Within DFT-LDA, Rb4OSe (P4/mmm) (remark: without LO-TO splitting) is found to have a highest zone-center phonon of 209 cm-1.

BaKSb (F-43m) was studied in SCAN, where its electron effective mass equals 0.24 m_e.

Within PET-OMat-S (machine-learned potential), TaPt2Ag (P4/mmm) is found to have a volume of 16.7 Å³/atom.

Within HISS, In2Ru2LaB (P4/mmm) is found to have a volume of 18.4 Å³/atom.

OII-HfO2 (-3% strain along [010], no Poisson relaxation) was studied in r2SCAN meta-GGA, where its lowest optical phonon at the zone centre (negative if imaginary) equals 94.03 cm⁻¹, its mean electronic relative permittivity equals 5.328 and its long-wavelength refractive index (mean over directions) equals 2.308. In experiments on unstrained HfO2 (phase not stated), the electronic permittivity is 4 (from refractive index squared) and the refractive index is 1.95 (infrared).

Within SevenNet-0 (machine-learned potential), VRh (Cmmm) (+3% biaxial strain in the (100) plane) is found to have an energy relative to the unstrained cell of 13.85 meV/atom and a mean in-plane stress, positive in tension of 5.500 GPa.

alpha-Sn ((110) plane strained biaxially by -0.5%) was studied in r2SCAN meta-GGA, where its volume equals 35.1 Å³/atom. When unstrained Sn (Fd-3m) is measured, the volume is 34.19 Å³/atom (diffraction).

Within r2SCAN meta-GGA, MgC2 (P6/mmm) (constrained to the MgB2 lattice) is found to have a density of states within about 0.2 eV of the Fermi level of 0.413 states/eV per atom and a mean Fermi velocity of 7.709 10⁵ m/s.

Os2Ca2Ge2C (C2/m) (sheared by +3.6% between the [010] and [001] axes) was studied in r2SCAN meta-GGA, where its density of states within about 0.2 eV of the Fermi level equals 0.323 states/eV per atom, its energy relative to the unstrained cell equals 4.018 meV/atom and its shear stress equals 1.968 GPa.

Within r2SCAN meta-GGA, AgCs3O (P6_3/mmc) (remark: doubtful: two programs disagree under PBEsol) is found to have a hole mass (harmonic mean over directions) of 2.682 m_e.

Tl2AgNaS2Se2 (C2) was studied in DFT (PBEsol) (remark: doubtful: the cell and its end members may not have kept one structure), where its energy of mixing from AgTlSSe and NaTlSSe in the I212121 structure equals 6.362 meV/atom.

Within DFT (PBEsol), ZnCo4Sc (F-43m) is found to have a magnetic moment of 0.73 μB/atom.

CuCd (Pnma) was studied in HSE06 hybrid DFT, where its volume equals 16.3 Å³/atom.

Within MACE-MPA-0 (machine-learned potential), MoCuNi2 (I-4m2) is found to have a formation energy of 0.09 eV/atom.

Within HISS, ZrV4W (F-43m) (at 3 GPa) is found to have a volume of 14.6 Å³/atom.

Within SevenNet-l3i5+D3(BJ) (machine-learned potential), Sn2OFI (Cmme) is found to have a bulk modulus of 35 GPa.

InPdBa (P-6m2) was studied in HSE06 hybrid DFT, where its volume equals 30.6 Å³/atom.

Within HSE06 hybrid DFT, ZnRh2Ca2 (Immm) is found to have a lowest optical phonon at the zone centre (negative if imaginary) of 103.8 cm⁻¹.

AlGa5P4As2 (P3m1) (under uniaxial strain of +1% in the [11-20] direction) was studied in HSE06 hybrid DFT, where its lowest optical phonon at the zone centre (negative if imaginary) equals 45.17 cm⁻¹.

BaSb2O6 (P4/mmm) ((001) plane strained biaxially by -1%) was studied in PET-OMAD-S (machine-learned potential), where its energy relative to the unstrained cell equals 2.828 meV/atom and its mean in-plane stress, positive in tension equals -3.256 GPa.

ordered Pt3In0.5Al0.5 (P4/mmm) was studied in DFT (PBEsol), where its elastic constant C33 equals 320.8 GPa, its elastic constant C44 equals 103.2 GPa, its Poisson's ratio (Hill average) equals 0.345, its longitudinal speed of sound in a polycrystal equals 4.418 km/s, its transverse speed of sound in a polycrystal equals 2.150 km/s and its elastic Debye temperature equals 290.1 K.

PbCuLa (P6_3mc) (constrained to the LaAgPb lattice) was studied in WC, where its density of states within about 0.2 eV of the Fermi level equals 0.185 states/eV per atom.

Within HISS, SnOsZr (P-62m) is found to have a calculated band gap of 0.00 eV.

Within PET-OMAD-S+D3(BJ) (machine-learned potential), Al6P2As3Sb (P-4m2) is found to have a formation energy of -0.33 eV/atom.

Within HISS, Pb2CoI6 (C2/m) is found to have a magnetic moment of 0.33 μB/atom.

Within DFT-LDA, RuMoW (P4/nmm) is found to have a volume of 14.8 Å³/atom.

Sc2Se2O6ClF (Pm) was studied in SevenNet-l3i5+D3(BJ) (machine-learned potential), where its formation energy equals -2.09 eV/atom.

Within vdW-DF3-opt2, CaCs2I4 (I4/mmm) is found to have a formation energy of -1.91 eV/atom.

MoNa2F5 (P4/mmm) was studied in HSE06 hybrid DFT (remark: not the ground state), where its formation energy equals -2.51 eV/atom.

Ru5NiCo2 (I4/mmm) was studied in PET-OMat-S (machine-learned potential), where its lowest optical phonon at the zone centre (negative if imaginary) equals 120.4 cm⁻¹.

Within vdW-DF2, PtCuAl2 (P-6m2) (remark: doubtful) is found to have a mean Fermi velocity of 7.034 10⁵ m/s.

Pd2TlRbCs2S4 (Cm) was studied in HSEsol, where its volume equals 27.0 Å³/atom.